Crystal & Space group & Case & expt. & Functional & Remark & Theoretical max. energy gap near E_F [eV] & Theoretical gap between the highest occupied and lowest unoccupied levels [eV] \\
\hline
MgZn2O3 & Cm & neutral Zn-on-Mg antisite (site 2 of 2), 36-atom cell & MgZn2O3 (alloy, P63mc): band gap 3.99 eV (film, optical transmission) & PBE & - & 1.334 & 1.334 \\
Cd2HgS2Se & #156 & - & - & r2SCAN & - & 0.390 & 0.390 \\
MgAl2H8 & - & sheet & - & HSE06@PBE & - & 6.003 & 6.003 \\
Mg2CdZn2O5 & R3m & - & - & HSE06@PBE & - & 2.200 & 2.200 \\
SnSi5C6 & #156 & neutral C(Si) defect (site 4 of 5), supercell of 48 atoms & - & PBEsol & - & 0.464 & 0.464 \\
ordered W0.5Mo0.5S0.75Se1.25 & #156 & neutral v(Se) defect (site 1 of 5), supercell of 36 atoms & - & GFN1-xTB (tight binding) & doubtful: it relaxed to a cell whose proportions differ from the given one's by over 8% & 0.269 & 0.223 \\
ZrSnS4 & #164 & Ti(Zr) defect, sublattice concentration 1/4 & - & r2SCAN+D3(BJ) & - & 0.916 & 0.916 \\
GaP & - & Sb(P) defect, sublattice concentration 1/16 & undoped GaP (cubic, F-43m): band gap 2.26 eV (300 K) & HSE06@PBE & - & 1.983 & 1.983 \\
Ca4Al6O13 & #217 & N(O) defect (4-fold site), sublattice concentration 1/26 & - & vdW-DF & - & 2.865 & 0.000 \\
ordered Rb0.5Na0.5HO & #6 & - & - & PBEsol & - & 2.566 & 2.566 \\
Ga5ScN6 & R3 & - & - & WC & - & 2.245 & 2.245 \\
ordered Ga0.8Al0.2As & #44 & - & Ga0.8Al0.2As (alloy, F-43m): band gap 1.76 eV (film, low temperature, -400 mV bias, photocurrent onset) & SCAN & - & 1.106 & 1.106 \\